Computed values

SrIr₂Si₂ in I4/mmm, no. 139 by DFT-r2SCAN => heat of formation -0.96 eV per atom
AuFeFBr3 in P1 by rev-vdW-DF2 => computed bandgap energy 0.34 eV
BiNbO4 in I41/amd by DFT-PBEsol (remark: doubtful: two programs disagree under PBEsol) => heat of formation -2.11 eV per atom
MgAl₂SiO₆ in P3̄m1, no. 164 by r2SCAN+D3(BJ) => computed lowest direct bandgap 2.183 eV
TiNi₂Sb in Fm3̄m, no. 225 by SevenNet-0 (machine-learned potential) => volume 14.3 Å³ per atom
zirconium orthogermanate in C2/m, no. 12 by DFT-PBEsol => computed bandgap energy 3.64 eV
C₆H₅I₂N in P2₁2₁2₁, no. 19 by rVV10 => volume 14.1 Å³ per atom; vs measured: volume 14.58 Å³/atom (200 K, diffraction)
LaTlInSbSe₄ in P2/m, no. 10 by SCAN (remark: doubtful: it includes the strain energy of another functional's geometry) => heat of formation -0.92 eV per atom
Hg₃S₂Se in P4̄m2, no. 115 by DFT-PBEsol => R(589 nm) 32.32 %, index of refraction at 589 nm 3.270, index of refraction at 193 nm 2.205, imaginary part of the refractive index at 193 nm 1.407
CuAgSb₂N₄ in I4̄, no. 82 by DFT-r2SCAN => volume 14.4 Å³ per atom
PtCuAl₆ in P4/mmm, no. 123 by PET-OMat-S (machine-learned potential) => lowest optical-branch frequency at the BZ center (negative for an imaginary mode) 75.41 cm⁻¹
V₂Sn in Cmcm, no. 63 by PET-MAD-S 1.6 (machine-learned potential) (remark: doubtful: the cells may differ in a second way, such as a distortion that only some of them made, so their differences needn't come from the stated change) => heat of formation -0.02 eV per atom
B35 iron monogermanide, ε_[0001] = +3%, uniaxial by DFT-r2SCAN => electronic DOS in a window of about ±0.2 eV centered on the Fermi energy 0.510 states/eV per atom, spin polarization around the Fermi energy 0.41 %, maximum local spin moment 2.423 μ_B, E_strain 8.378 meV atom⁻¹, longitudinal stress in uniaxial tension (+) or compression (−) 5.909 GPa; vs measured: unstrained FeGe (hexagonal, P6/mmm): ordered moment 1.67 μB (for Fe, 4.2 K)
Bi₂YInO₆ in Pc, no. 7, ε_biax = +2.4% in the (001) plane, all other strains zero by DFT-HSE06 => computed bandgap energy 4.16 eV
ScCo2Sn in P4/mmm, P4/mmm order with 33% unlike pairs by DFT-PBEsol => ρ 7.968 g/cm3, mean nearest-neighbour distance 2.662 Å
ordered Cd₀.₂Zn₀.₈Se₀.₈Te₀.₂ in R3m, no. 160, biaxially strained by +2% in the (0001) plane by DFT-r2SCAN => volume 25.7 Å³ per atom